First-principles data

w-BN [P63mc], +1% biaxial strain in the (11-20) plane by r²SCAN (remark: without LO-TO splitting) => highest Γ-point phonon frequency 1129 cm⁻¹ [lab value: unstrained BN (hexagonal, P63/mmc): highest zone-centre phonon 1370 cm⁻¹ (Lorentz oscillator parameters from literature infrared data)]
Zn3Se2Te [#156] by PBEsol+U+D4 (remark: without LO-TO splitting) => highest Γ-point phonon frequency 235 cm⁻¹